First-principles data

1. trigonal MgZnO2 in #156, +2% biaxial strain in the (0001) plane: DFT-PBE (remark: without LO-TO splitting) maximum zone-center phonon frequency (no LO-TO splitting) 501 cm-1
2. Cd2SiGeO6 in R3: PET-MAD-S 1.6 (machine-learned potential) (remark: without LO-TO splitting) maximum zone-center phonon frequency (no LO-TO splitting) 748 cm-1
3. Sr2TiSnO6 in P4/mmm, at 3 GPa: PET-OMAD-S (machine-learned potential) (remark: without LO-TO splitting) maximum zone-center phonon frequency (no LO-TO splitting) 816 cm-1
4. tetragonal CaOsO2Te in #123: SevenNet-0 (machine-learned potential) (remark: without LO-TO splitting) maximum zone-center phonon frequency (no LO-TO splitting) 377 cm-1
5. diamond-cubic germanium: DFT-PBE (remark: without LO-TO splitting) maximum zone-center phonon frequency (no LO-TO splitting) 276 cm-1 [experiment: highest zone-centre phonon 301 cm⁻¹ (diamond type, Raman scattering)]
6. cubic Rb2Te (rubidium telluride) in #225, on the lattice of Rb2Se: DFT (r2SCAN) (remark: without LO-TO splitting) maximum zone-center phonon frequency (no LO-TO splitting) 115 cm-1
7. cubic AlN (aluminum nitride) in #216: DFT (r2SCAN) (remark: without LO-TO splitting) maximum zone-center phonon frequency (no LO-TO splitting) 669 cm-1 [experiment: AlN (F-43m): highest zone-centre phonon 646 cm⁻¹ (film, infrared spectroscopic ellipsometry)]
8. orthorhombic Ga2AlAs3 in #44, +1.6% uniaxial strain along [010]: PET-OMat-S (machine-learned potential) (remark: without LO-TO splitting) maximum zone-center phonon frequency (no LO-TO splitting) 341 cm-1
9. rhombohedral ZrSi3CGe3 in #160: PET-OMat-S (machine-learned potential) (remark: without LO-TO splitting) maximum zone-center phonon frequency (no LO-TO splitting) 742 cm-1
10. cubic IrSi (iridium monosilicide) in #216, at 12 GPa: DFT (r2SCAN) (remark: without LO-TO splitting) maximum zone-center phonon frequency (no LO-TO splitting) 465 cm-1
11. trigonal InGaN2 in #156, at 6 GPa: PET-OMAD-S (machine-learned potential) (remark: without LO-TO splitting) maximum zone-center phonon frequency (no LO-TO splitting) 674 cm-1
12. hexagonal W3MoS8 in #187, +1% uniaxial strain along [1-100], other dimensions held: PBE+D3(BJ) (remark: without LO-TO splitting) maximum zone-center phonon frequency (no LO-TO splitting) 465 cm-1